First-principles data

## Ca2Hg2SiGe (space group P-6m2)
r²SCAN results
V/N: 24 Å³ per atom

## CsCl-type KH (space group Pm-3m), +2.4% biaxial strain in the (001) plane
r²SCAN results
remark: doubtful
mean distance to the closest neighbouring atom: 2.965 Å
shortest H–neighbor distance in the first coordination shell: 2.965 Å
maximum first-shell bond length around hydrogen: 2.965 Å

## ordered Sn0.25Ge0.5Si0.25O2 (space group Cmmm, no. 65)
LDA results
harmonic mean of the directional hole effective masses: 1.371 mₑ

## ordered ZnS0.25Se0.25Te0.5 (space group Cm, no. 8)
WC results
conduction-band effective mass: 0.08 mₑ

## wurtzite ZnTe (space group P63mc), +1.5% uniaxial strain along [0001]
r2SCAN+D3(BJ) results
calculated E_g (direct): 1.876 eV
experiment: ZnTe (P63mc): band gap 2.3 eV (nanostructure, micro-photoluminescence of single nanowires at room temperature)

## VAu4 (space group I4/mmm), +1.5% biaxial strain in the (001) plane
PBEsol results
D(E) averaged from about 0.2 eV below to about 0.2 eV above E_F: 0.636 states/eV per atom
E(ε) − E(0): 3.100 meV atom⁻¹
mean biaxial stress (tension positive): 2.131 GPa

## 2H-ZnSe
r²SCAN results
V/N: 23 Å³ per atom
experiment: volume 22.39 Å³/atom (diffraction)

## Ti3B2 (space group P4/mbm, no. 127)
r²SCAN results
electrical resistivity at 300 K: 49 uOhm cm